Simulation summary

Experimentally, CrPO4 (Imma) has a volume of 11.74 Å³/atom (diffraction).
Q: What does HSE give for beta-CrPO$_{4}$ [Cmcm]?
A: The volume is 10.3 Å³ per atom.